First-principles data

In experiments on unstrained Ba2OTe (P4/nmm), the band gap is 2.93 eV (single crystal, optical absorption edge). Within SCAN0, Ba₂OTe (space group No. 129) (-3% isotropic strain within the (001) plane) is found to have a calculated minimum vertical band gap of 3.458 eV and a median energy of optical transitions of 7.529 eV.
ordered LiCNTe₀.₅Se₀.₅ (space group No. 156) was studied in r2SCAN meta-GGA, where its calculated minimum vertical band gap equals 3.454 eV.
Cu₂ScLuO₂Se₂ (space group No. 99) (-4.5% [110] uniaxial strain) was studied in TASK, where its calculated minimum vertical band gap equals 2.437 eV.
Within HSE06 hybrid DFT, SrTiV2O8 (space group P-3m1) is found to have a calculated minimum vertical band gap of 3.808 eV.